Calculated properties

Formula, Symmetry, System, Theory, Remark, Result, lab value
K2NaSb, "F-43m, no. 216", -, r2SCAN, -, cell volume per atom 33 Å³/atom, -
ZrPd2Mg, "Fm-3m, no. 225", -, LDA+SOC, -, density of states N(E) averaged over approximately E_F ± 0.2 eV 0.636 states/eV per atom, -
NaMg2AlS4, "I-42m, no. 121", -, r2SCAN+D4, -, computed minimum direct energy gap 4.179 eV, -
Y2ScAlN4, "Pmmm, no. 47", -, SCAN+rVV10, -, CBM effective mass 0.27 m0, -
SrPtO3, "Cmcm, no. 63", -, r2SCAN+D3(BJ), doubtful, hole effective mass (harmonic mean over directions) 1.888 m0, -
Na2MgSnSe4, "I-4, no. 82", -, PBEsol, -, ε_s 9, -
LaTi2AlC, "P4/mmm, no. 123", -, r2SCAN, doubtful: the cell and its end members may not have kept one structure, Ti3AlC–La3AlC mixing energy (Pm-3m endmembers as reference) 378.5 meV atom⁻¹, -
CdZn2STe2, "C222, no. 21", -, PBEsol, -, Debye temperature from elastic constants 230.6 K, -
LaIBr2, "Cmc21, no. 36", -, rVV10, -, lowest q = 0 optical phonon frequency ν_opt (minus sign if imaginary) 47.16 cm⁻¹, -
CaHe2HfF6, "Fm-3m, no. 225", -, r2SCAN, without LO-TO splitting, highest optical phonon frequency at Γ 639 cm⁻¹, -
MgLu2SiO6, "I4/m, no. 87", -, HSE06, -, CBM effective mass 0.70 m0, -
CuAuSn8, "C222, no. 21", -, SevenNet-l3i5 (machine-learned potential), -, Voigt–Reuss–Hill shear modulus 8.16 GPa; Young's modulus E in the Hill approximation 23.18 GPa; Poisson's ratio ν_H in the Hill approximation 0.419; polycrystalline longitudinal sound velocity 2.731 km s⁻¹; transverse elastic wave velocity in the polycrystal 1.017 km s⁻¹; Debye temperature from elastic constants 116.8 K, -
Cu2Al2SeSTe2, C2, -, PBEsol, doubtful, ε_s 11, -
RhCuAs, "F-43m, no. 216", -, r2SCAN, -, formation enthalpy -0.1 eV per atom, -
2H-MoTe2, P63/mmc, at 1 GPa, r2SCAN+rVV10, -, "lowest q = 0 optical phonon frequency ν_opt (minus sign if imaginary) 27.25 cm⁻¹; average κ_L at 300 K 18.77 W/mK; basal-plane (⊥ c) lattice thermal conductivity at T = 300 K 26.27 W/mK; κ_L,c(300 K) 3.778 W/mK; mean phonon thermal conductivity κ_ph at 300 K, excluding phonon-isotope scattering 20.18 W/mK", "MoTe2 (P63/mmc) at ambient pressure: thermal conductivity 2.5 W/(m K) (single crystal, along c, 300 K, TDTR), thermal conductivity 19 W/(m K) (single crystal, in the basal plane, 300 K, beam-offset TDTR)"
rhombohedral BiAlO3, R3c, -, LDA, -, cell volume per atom 11 Å³/atom, -
anticotunnite lithia, -, uniaxial strain ε = +1% along [010], HSE06, -, computed minimum direct energy gap 7.410 eV, -
In3BAsSb3, "R3m, no. 160", -, r2SCAN+SOC, -, density of states N(E) averaged over approximately E_F ± 0.2 eV 0.067 states/eV per atom, -
LuAlO3, Imma, -, PBEsol, -, lowest q = 0 optical phonon frequency ν_opt (minus sign if imaginary) 70.35 cm⁻¹; mean clamped-ion dielectric constant 4.225; n_∞ (orientational average) 2.056, "LuAlO3 (Pnma): refractive index 1.94 (298 K, Ce-activated)"
SnPS3, "R-3, no. 148", -, evGW0@PBEsol, -, computed electronic band gap 2.3 eV, -
HfZrMn4, F-43m, -, TM, -, density of states N(E) averaged over approximately E_F ± 0.2 eV 0.916 states/eV per atom; spin polarisation in the vicinity of the Fermi level 40.59 %; highest spin magnetic moment among all atomic sites 0.915 Bohr magnetons, -
CuAu-I ordered InGaAs2, -, "uniaxially strained by +3% along [001], zero transverse strain", MS2, -, computed electronic band gap 0.0 eV, "Ga0.5In0.5As (alloy): band gap 0.8 eV (polycrystal, 100 K, direct, n = 5e16 to 2.5e18 cm-3, photoconductivity)"
MgZrIn6, P4/mmm, -, PBEsol, -, cell volume per atom 23 Å³/atom, -
Ta6AlSn, "Pm-3, no. 200", -, HSE06, -, density of states N(E) averaged over approximately E_F ± 0.2 eV 1.108 states/eV per atom, -